Simulation summary

MgSe4Sr (#23) was studied in r2SCAN, where its D_calc equals 4.545 g/cm3, its mean NN distance equals 2.570 Å, its lattice parameter a equals 5.448 Å, its unit-cell edge length b equals 7.169 Å, its cell length c equals 8.005 Å and its mean radius of the first coordination shell around the selenium site equals 2.413 Å.
Within SevenNet-0 (machine-learned potential), Sc3GaInN5 (Imm2) (remark: doubtful: the cell and its end members may not have kept one structure) is found to have a formation energy referenced to the Immm phases of Sc4InN5 and Ga4InN5 of -1.273 meV/atom.
In the lab, Te (P3121) at ambient pressure shows a band gap of 0.33 eV (0 K). tellurium (#152) (at 0.5 GPa) was studied in LDA, where its calculated min. direct gap equals 0.177 eV.
Within HSE06, AuBa2Cu (#194) is found to have a near-Fermi-level density of states (DOS, window half-width ≈ 0.2 eV) of 0.502 states/eV per atom.
CsScS2 (R-3m) was studied in PBEsol, where its atomic volume equals 24.8 Å³/atom.
Within revTPSS, B3P2Sb (#156) (+0.75% biaxial strain in the (0001) plane) is found to have an atomic volume of 13.9 Å³/atom.
AgCuSb (#216) was studied in BEEF-vdW (remark: without LO-TO splitting), where its top zone-centre optical mode equals 162 cm-1.
Within PBEsol, I2NaTl (#160) is found to have a ΘD (elastic) of 100.8 K.
AlMo2Ti (#40) was studied in EAM (force field) (remark: without LO-TO splitting), where its top zone-centre optical mode equals 374 cm-1.
Cd2InPN4 (Pmn21) was studied in HSE06, where its calculated band gap Eg equals 1.43 eV.
GaNSr (#129) was studied in HSE06, where its atomic volume equals 18.7 Å³/atom.
Within HLE16, CLu2N2O2 (#194) is found to have a conduction-band effective mass of 1.29 mₑ.
Within PBEsol, NbNi2Si2 (#127) is found to have an elastic stiffness coefficient c33 of 338.4 GPa, an elastic stiffness coefficient c44 of 61.89 GPa, a νH of 0.309, a longitudinal sound speed in the polycrystalline material of 6.749 km s⁻¹, a polycrystalline transverse sound velocity of 3.547 km s⁻¹ and a ΘD (elastic) of 512.3 K.
Within PET-OMat-S (machine-learned potential), MgNi (#166) is found to have an atomic volume of 14.7 Å³/atom.
Within WC, half-Heusler TiIrSb (F-43m) is found to have a directional harmonic mean hole mass ⟨1/mh*⟩⁻¹ of 0.569 mₑ, a modulus of rigidity (Hill average) of 65.58 GPa, a Hill-averaged Young's modulus of 174.4 GPa, an elastic stiffness coefficient c11 of 248.8 GPa and an elastic stiffness coefficient c12 of 132.2 GPa.
TiZn (#129) (on the lattice of TiAg) was studied in HISS (remark: doubtful), where its mean magnitude of the group velocity on the Fermi surface equals 3.547 10⁵ m/s.
Zr4W4Al3Ga (Amm2) was studied in HSE06, where its E_f equals -0.28 eV per atom.
Within PET-OMAD-S (machine-learned potential), Al5As6BiIn2 (#160) is found to have an E_f of -0.27 eV per atom.
Within r2SCAN, MnNi7 (#225) (-2.25% biaxial strain in the (001) plane) is found to have an atomic volume of 10.6 Å³/atom.
When AsCdNaO4 (Pnma) is measured, the volume is 13.66 Å³/atom (293 K, diffraction). AsCdNaO4 (#82) was studied in PBEsol, where its atomic volume equals 16.5 Å³/atom.
In the lab, unstrained ZrS (NaCl type, Fm-3m) shows a band gap of 0 eV (a metal, no gap). zirconium monosulfide (#129) (+1% biaxial strain in the (001) plane) was studied in LDA, where its calculated band gap Eg equals 0.00 eV.
Within PBE0, AlGa2InP4 (#156) is found to have a calculated min. direct gap of 2.561 eV.
ZnGa2SnAs4 (I-42m) was studied in HSE06, where its calculated band gap Eg equals 0.92 eV.
Li2HfBr6 (R-3) was studied in PBEsol, where its elastic stiffness coefficient c33 equals 7.67 GPa, its elastic stiffness coefficient c44 equals 1.91 GPa, its highest zone-center phonon frequency of the computed cell equals 282.4 cm-1 and its νH equals 0.240.